{"compound": "Ti₃TaAl₂N₂", "space_group": "P3̄m1", "system": "ε_[112̄0] = -0.5%, uniaxial", "method": "PET-MAD-S 1.6 (machine-learned potential)", "atomic volume [Å³ per atom]": 13.3}
{"compound": "Ir7Ga", "space_group": "Fm-3m", "method": "DFT-HSE06", "E_f [eV/atom]": -0.12}
{"compound": "Zr3Au2In", "space_group": "P4/mmm", "system": "+1% uniaxial strain along [001]", "method": "DFT (LDA)", "DOS near EF (about ±0.2 eV) [states/eV per atom]": 0.825, "σ (uniaxial, tension positive) [GPa]": 0.638}
{"compound": "CaB₂F₈", "space_group": "P3̄m1", "method": "r²SCAN+rVV10", "calculated Eg (direct) [eV]": 8.769}
{"compound": "Mg2Cu3Si-type Mn₂Co₃Ge", "system": "-1.5% (112̄0) biaxial strain, out-of-plane dimension fixed", "method": "DFT-r2SCAN", "average distance from each atom to its closest neighbor [Å]": 2.437, "minimum distance from Mn to its nearest neighbors [Å]": 2.732, "first-shell Mn bond distance (max.) [Å]": 2.939}
{"compound": "Sc4GeTe3", "space_group": "Cmmm", "system": "P2/m order", "method": "DFT-r2SCAN", "DOS near EF (about ±0.4 eV) [states/eV per atom]": 0.488, "energy relative to the ordered Cmmm structure [meV/atom]": 0.000}
{"compound": "Na₂SiAsP", "space_group": "Ima2", "method": "DFT-r2SCAN", "mh* (harmonic average over directions) [mₑ]": 1.178}
{"compound": "CaRuN₃", "space_group": "Cmcm", "method": "DFT-HSE06", "remark": "doubtful: it includes the strain energy of another functional's geometry", "E_f [eV/atom]": -0.08}
{"compound": "RhPt₈", "space_group": "I4/mmm", "system": "ε_[001] = +0.75%, uniaxial", "method": "r²SCAN+SOC", "DOS near EF (about ±0.2 eV) [states/eV per atom]": 1.660, "strain energy per atom [meV/atom]": 0.487, "σ (uniaxial, tension positive) [GPa]": 1.248}
{"compound": "Cu₄Hg₂SiGeS₄Se₄", "space_group": "P1", "method": "DFT-PBEsol", "atomic volume [Å³ per atom]": 20.7}
{"compound": "SrAg₂Ga₃", "space_group": "P6/mmm", "method": "MS0", "E_f [eV/atom]": -0.35}
{"compound": "fcc Co", "system": "ε_[001] = -3%, uniaxial", "method": "MGGAC", "net spin moment [Bohr magnetons per atom]": 1.81, "expt.": "unstrained Co (fcc, Fm-3m): saturation moment per atom = 1.7 μB (bulk phase value)"}
{"compound": "Ga₂SSe₂", "space_group": "Cc", "method": "optB88-vdW", "E_f [eV/atom]": -0.69}
{"compound": "body-centered cubic Ru", "method": "DFT-PBEsol", "atomic volume [Å³ per atom]": 13.7, "expt.": "Ru (P63/mmc): volume = 13.57 Å³/atom (diffraction)"}
{"compound": "HfTi₂SiC₄", "space_group": "P3m1", "method": "DFT (LDA)", "remark": "doubtful: it includes the strain energy of another functional's geometry", "E_f [eV/atom]": -0.12}
{"compound": "TiAg₅", "space_group": "P4/mmm", "method": "DFT-HSE06", "calculated E_gap [eV]": 0.00}
{"compound": "Ba2RuPbS6", "space_group": "P4/mmm", "system": "at 2 GPa", "method": "DFT-PBEsol", "calculated E_gap [eV]": 0.00}
{"compound": "Cr₈Ta", "space_group": "I4/mmm", "method": "MACE-MPA-0 (machine-learned potential)", "shear modulus (VRH average) [GPa]": 108.2, "E_VRH [GPa]": 280.0, "elastic stiffness c11 [GPa]": 428.1, "elastic stiffness c12 [GPa]": 128.7, "elastic stiffness c13 [GPa]": 121.4, "elastic stiffness c33 [GPa]": 438.4}
{"compound": "MgCu2SiTe4", "space_group": "I-42m", "method": "PET-OMat-S+D3(BJ) (machine-learned potential)", "E_f [eV/atom]": -0.20}
{"compound": "Ca₂AlGaN₂", "space_group": "P4mm", "system": "same cell size and shape as Ca₂InGaN₂", "method": "DFT-r2SCAN", "remark": "doubtful: the k-mesh, or the interpolation on it, may be too coarse", "DOS near EF (about ±0.2 eV) [states/eV per atom]": 0.136}
{"compound": "CsLuZnF6", "space_group": "P312", "method": "DFT-PBEsol", "electron effective mass [mₑ]": 0.56}
{"compound": "BeCu₂PbSe₄", "space_group": "Ama2", "method": "DFT-HSE06", "remark": "doubtful: it includes the strain energy of another functional's geometry", "energy relative to the ordered I4̄2m structure [meV/atom]": 22.93}
{"compound": "monoclinic wolframite-type CuWO₄", "method": "DFT (LDA)", "remark": "not the ground state", "net spin moment [Bohr magnetons per atom]": 0.00}
{"compound": "DyMnSb₂", "space_group": "P4/nmm", "method": "PET-OMat-S (machine-learned potential)", "remark": "without LO-TO splitting", "highest optical phonon frequency at Γ [1/cm]": 181}
{"compound": "delafossite YCuO₂", "space_group": "R3̄m", "system": "biaxial ε∥ = +2.4%, (101̄0) plane", "method": "G0W0+BSE", "EB of the lowest-lying direct exciton [eV]": 1.093, "energy of the lowest optically active exciton [eV]": 3.461, "index of refraction at 589 nm (excitons included)": 2.333}
{"compound": "Ru6Sn5P", "space_group": "Immm", "method": "DFT-HSE06", "atomic volume [Å³ per atom]": 15.7}
{"compound": "NbVNi₄", "space_group": "Pmmn", "method": "DFT (LDA)", "DOS near EF (about ±0.4 eV) [states/eV per atom]": 0.800}
{"compound": "InNiGaF₆", "space_group": "P312", "method": "rMS-RPBEl", "mh* (harmonic average over directions) [mₑ]": 1.588, "maximum local spin moment [μB]": 1.747}
{"compound": "KCdN₃O₆", "space_group": "R3", "method": "DFT-PBEsol", "shear modulus (VRH average) [GPa]": 10.67, "E_VRH [GPa]": 28.80, "elastic stiffness c11 [GPa]": 46.10, "elastic stiffness c12 [GPa]": 25.23, "elastic stiffness c13 [GPa]": 26.83}
{"compound": "1T''-VTe₂", "space_group": "C2/m", "system": "+2% (010) biaxial strain, out-of-plane dimension fixed", "method": "rev-vdW-DF2", "DOS near EF (about ±0.2 eV) [states/eV per atom]": 0.630, "strain energy per atom [meV/atom]": 5.557, "mean in-plane stress (negative in compression) [GPa]": 1.753}
{"compound": "CuAlS2", "space_group": "P42/m", "method": "r²SCAN+D3(BJ)", "E_f [eV/atom]": -0.83}
{"compound": "HfTiGe₂O₈", "space_group": "I4̄", "method": "DFT-r2SCAN", "calculated E_gap [eV]": 3.05}